First-principles data

formula  theory  cell volume per atom [Å³/atom]  lab value
WC-type vanadium carbide  PBEsol  9  VC (Fm-3m): volume = 9.14 Å³/atom (diffraction)